At the LDA level, C15 ZrMo2 (space group Fd-3m) shows a lowest optical phonon frequency at Γ (imaginary shown as negative) of 170.9 cm-1.
According to PBEsol, CdAg3 (space group Pm-3m) has a crystal density of 10.43 g/cm3, a mean distance to the closest neighbouring atom of 2.906 Å, a lattice parameter a of 4.110 Å and a ⟨d⟩ from the Cd site to its 12 NNs of 2.906 Å.
At the r²SCAN+D3(BJ) level, Pt3TiTeSe7 (space group Cm) (+1.6% biaxial strain parallel to (001), zero out-of-plane strain) shows a mean distance to the closest neighbouring atom of 2.502 Å, a shortest bond length from Te to its first coordination sphere of 2.647 Å and a largest Te–ligand distance in the first coordination shell of 2.891 Å.
According to optPBE-vdW, LaRu2Si (space group Cmcm) has an average DOS within approximately ±0.2 eV of the Fermi level of 0.648 states/eV per atom.
According to HSE06, BiAs3Se6 (space group P21/m) (-0.75% biaxial strain in the (001) plane) has a calculated minimum vertical band gap of 1.298 eV.
According to MACE-MPA-0 (machine-learned potential), La4Pd3Rh (space group P-1) (-2% biaxial strain in the (001) plane) has a strain-induced change in total energy of 4.406 meV/atom and an average in-plane stress (tensile positive) of -1.356 GPa.
According to LAK, BeMnS2 (space group I-42d) (under an applied pressure of 4.5 GPa) has a magnetic moment per atom of 0.0 μB per atom.
According to SevenNet-0+D3(BJ) (machine-learned potential), ZnIn2Se4 (space group R3m) (+1% biaxial strain in the (0001) plane) has a V/N of 27 Å3/atom. As measured, unstrained ZnIn2Se4 (I-4) has a volume of 26.60 Å³/atom (diffraction).